Q: What does DFT (r2SCAN) give for CoPd (space group #156) (spins ferromagnetic)?
A: The magnetic moment is 1.09 μB/atom.
As measured, CoPd (alloy, Fm-3m) has a saturation moment per atom of 1.165 μB (magnetic induction).

Task: estimate the DFT (PBE) result for ErZn5 (space group P6/mmm) (-0.5% uniaxial strain along [0001]) (remark: doubtful: the cells may be in different spin or electronic states, so their differences needn't come from the stated change).
Answer: unit-cell parameter a 5.345 Å, calculated density 7.871 g/cm3, ⟨dNN⟩ 2.691 Å, minimum first-shell coordination distance d_min of Er 3.086 Å, longest Er bond length in the first coordination shell 3.403 Å and average transverse strain 0.010 %
When unstrained ErZn5 (P6/mmm) is measured, a = 5.388, c = 4.185 Å (diffraction).